compound, symmetry, case, functional, remark, net magnetic moment μ [μB/atom], expt.
TmPtSb, F-43m, -, PBEsol, -, 0.54, -
MnSnNi6, P4/mmm, 2/2 SL, PBEsol, -, 0.58, -
L10 NiPt, P4/mmm, -, r²SCAN, -, 0.62, "NiPt (disordered, Fm-3m): saturation moment per atom = 0.25 μB (disordered, vibrating sample magnetometer)"
caesium manganese bromide (CsMnBr3), P63/mmc, -, DD-r2SCANH, not the ground state, 1.00, -
Co2PtPdCuSi, Pmm2, 3/3 SL, BEEF-vdW, -, 0.40, -
UAsS, P4/nmm, -, PBEsol+SOC, doubtful, 0.51, "saturation moment per atom = 0.39 μB (4.2 K, spontaneous moment from easy-axis magnetisation)"
MoNi3, Pm-3m, -, PBEsol, -, 0.44, -
Sc3Ru2Fe, P4/mmm, -, WC, -, 0.23, -
Mg2RuIrZn2, Amm2, 1/1 SL, MGGAC, -, 0.13, -
WFePt2, P4/mmm, -, HSE06, -, 0.88, -
V3Cr3Au2, R32, 1/1 SL, WC, -, 0.12, -
Pt4CoNi, P4/mmm, 1/1 SL, PBEsol, -, 0.67, -
Mn2SSe2, -, 2D slab, r2SCAN+rVV10, -, 1.60, -
Pd2Pt2NiCu3, P4mm, 1/1 SL, PBEsol, -, 0.18, -
CaRu2Ni3, P6/mmm, -, PBEsol, -, 0.25, -
Co2Ni3Pt3Al4, Pm, 1/1 SL, r²SCAN, -, 0.32, -